Calculated properties

InAlTe3 (space group Cc)
functional: PBEsol+D3(BJ)
calculated band gap: 0.9 eV

rhombohedral V$_4$Mo (space group R$\bar{3}$m), (0001) surface, 13.0 Å film
functional: vdW-DF2
workfunction: 3.5 eV

rock-salt ScAs (space group Fm-3m), (001) surface, 16.2 Å film
functional: DFT-HSE06
calculated band gap: 0.0 eV
measured: bulk ScAs (Fm-3m): band gap = 0 eV (metallic, no gap)

tetragonal Ba$_3$CrO$_5$ (space group I4/mcm), neutral Cr vacancy (V$_\text{Cr}$), 36-atom cell
functional: EV93
net magnetic moment of the simulation cell (spin only): 2 Bohr magnetons
maximum site-projected spin moment: 0.888 Bohr magnetons

Ti5Rh3 (space group Im-3m), neutral Rh-on-Ti antisite (next to 8 Ti), 32-atom cell
functional: DFT-HSE06
density of states within about 0.4 eV of the Fermi energy: 0.705 states/eV per atom

CsCl-type RuSi (space group Pm-3m), Li substituting for Ru, 1 in 16
functional: PET-OMAD-S (machine-learned potential)
substitution energy: 1.5 eV

HfV3Al2C2 (space group P3m1), neutral V vacancy (site 3 of 3), 32-atom cell
functional: r2SCAN+SOC
density of states within about 0.4 eV of the Fermi energy: 0.492 states/eV per atom

tetragonal disilicon carbide (Si$_2$C) (space group I$\bar{4}$m2), neutral Si vacancy (V$_\text{Si}$) (next to 4 C), 54-atom cell
functional: r2SCAN+rVV10
density of states within about 0.4 eV of the Fermi energy: 0.158 states/eV per atom

orthorhombic K$_2$H$_2$AlOF$_5$ (space group Cmcm), Co incorporated on the Al sublattice (Co$_\text{Al}$), 1 in 4
functional: DFT-HSE06
unit-cell edge length a: 9.633 Å
b-axis lattice constant: 8.069 Å
c-axis lattice parameter: 7.603 Å
mean dopant-site bond length (CN = 6): 1.918 Å
ΔV/V (per-atom volumes): 1.511 %

orthorhombic TaTi$_4$Pt$_3$ (space group Cmmm)
functional: DFT-r2SCAN
heat of formation: -0.7 eV per atom

trigonal Hf$_5$ZrC$_6$ (space group P$\bar{3}$m1), neutral C vacancy (V$_\text{C}$) (site 1 of 3), 36-atom cell
functional: DFT-PBEsol
density of states within about 0.4 eV of the Fermi energy: 0.162 states/eV per atom

CaScCu2Ge2 (space group P-3m1), (11-20) surface, 4.2 Å film
functional: DFT-r2SCAN
surface energy: 1.3 J/m2

cubic IrGe$_2$ (space group Fm$\bar{3}$m), Sb incorporated on the Ge sublattice (Sb$_\text{Ge}$), 1 in 16
functional: DFT-r2SCAN
density of states within about 0.4 eV of the Fermi energy: 0.389 states/eV per atom

monoclinic TiNb$_2$Ru$_6$Al$_3$ (space group C2/m), Cd incorporated on the Al sublattice (Cd$_\text{Al}$) (site 2 of 2), 1 in 6
functional: DFT-r2SCAN
unit-cell edge length a: 7.530 Å
b-axis lattice constant: 13.04 Å
c-axis lattice parameter: 4.353 Å
mean dopant-site bond length (CN = 8): 2.733 Å
ΔV/V (per-atom volumes): 1.498 %

Pd2NiAu (space group P4/mmm)
functional: AM05
density of states within about 0.4 eV of the Fermi energy: 1.181 states/eV per atom
maximum site-projected spin moment: 0.832 Bohr magnetons

tetragonal SrPdRuGe$_2$ (space group I$\bar{4}$m2), neutral Ge vacancy (V$_\text{Ge}$), 25-atom cell, from the pure elements
functional: PET-MAD-S 1.6 (machine-learned potential)
defect formation enthalpy ΔH$_f$: 2.4 eV

tetragonal ordered In$_{0.4}$Ga$_{0.4}$Al$_{0.2}$As (space group I$\bar{4}$m2), Pb incorporated on the In sublattice (Pb$_\text{In}$), 1 in 6
functional: DFT-r2SCAN
unit-cell edge length a: 4.139 Å
c-axis lattice parameter: 29.61 Å
mean dopant-site bond length (CN = 4): 2.763 Å
ΔV/V (per-atom volumes): 1.641 %

monoclinic Pd$_7$Cu$_3$ (space group C2/m), neutral O in an interstitial position (O$_\text{i}$), 30-atom cell
functional: DFT-r2SCAN
density of states within about 0.4 eV of the Fermi energy: 0.962 states/eV per atom

orthorhombic calcium zirconium oxide (space group Pnma), (001) surface, 5.6 Å film
functional: vdW-DF2
VBM depth below vacuum: 5.7 eV

tetragonal MgY$_2$CrB (space group P4/mmm)
functional: DFT-r2SCAN
volume: 22 A^3/atom

Ni3Sn (space group I4/mmm), (100) surface, 7.5 Å film
functional: v2-sregTM
density of states within about 0.2 eV of the Fermi energy: 1.195 states/eV per atom

β-W-type Nb$_3$In, Fe incorporated on the Nb sublattice (Fe$_\text{Nb}$), 1 in 24
functional: DFT-r2SCAN
unit-cell edge length a: 5.293 Å
mean dopant-site bond length (CN = 14): 3.068 Å
ΔV/V (per-atom volumes): -0.765 %

tetragonal Y$_4$PtIn$_3$ (space group P4/mmm), Pd incorporated on the Pt sublattice (Pd$_\text{Pt}$), 1 in 4
functional: PET-MAD-S 1.6 (machine-learned potential)
substitution energy: 0.8 eV

sodium hexafluorobismuthate (space group R-3, rhombohedral), point defect Ba_Na, 1-in-4 replacement
functional: DFT-r2SCAN
unit-cell edge length a: 5.337 Å
c-axis lattice parameter: 16.23 Å
mean dopant-site bond length (CN = 6): 2.602 Å
ΔV/V (per-atom volumes): 6.721 %

trigonal Ti$_2$CuAl (space group P3m1), Zn incorporated on the Al sublattice (Zn$_\text{Al}$) (next to 6 Al, 3 Cu and 3 Ti), 1 in 8
functional: BEEF-vdW
remark: doubtful: it includes the strain energy of another functional's geometry
substitution energy: 0.4 eV

hexagonal GdPtP (space group P$\bar{6}$m2), (11$\bar{2}$0) surface, 4.1 Å film
functional: DFT-PBEsol
average distance from each atom to its closest neighbor: 2.518 Å
slab thickness between the outermost nuclei: 2.200 Å
shortest interatomic distance: 2.365 Å

Pt2Pd8Sn (space group C2/m), (001) surface, 11.9 Å film
functional: r2SCAN+rVV10
density of states within about 0.2 eV of the Fermi energy: 1.299 states/eV per atom

tetragonal Rh$_3$PtAl$_4$ (space group P4/mmm)
functional: PET-MAD-S 1.6 (machine-learned potential)
remark: doubtful: it relaxed to a cell whose proportions differ from the given one's by over 8%
elastic tensor component C$_{44}$: 109.4 GPa
VRH Poisson's ratio: 0.310
longitudinal sound velocity v$_l$ (polycrystalline): 5.396 km s⁻¹
S-wave velocity of the polycrystalline material: 2.831 km s⁻¹
θ$_D$ from the mean sound velocity: 395.4 K

orthorhombic ordered Sc$_{3.5}$Ga$_{1.5}$N (space group Cmmm), neutral Ga vacancy (V$_\text{Ga}$) (next to 2 Ga and 10 Sc), 24-atom cell
functional: DFT-PBEsol
density of states within about 0.4 eV of the Fermi energy: 0.623 states/eV per atom

CsMgBr3 (cesium magnesium bromide) (space group P63/mmc)
functional: DFT-HSE06
calculated largest gap near E$_F$: 5.365 eV
calculated ε(lowest unoccupied) − ε(highest occupied): 5.365 eV

hexagonal SrNi$_3$Si$_2$ (space group P6$_3$/mmc), neutral Ni-on-Si antisite defect (Ni$_\text{Si}$), 36-atom cell, from the pure elements
functional: DFT-PBEsol
defect formation enthalpy ΔH$_f$: 2.2 eV

Cd3Zn2S3Te2 (space group Cm), (010) surface, 8.3 Å film
functional: vdW-DF2
VBM depth below vacuum: 5.9 eV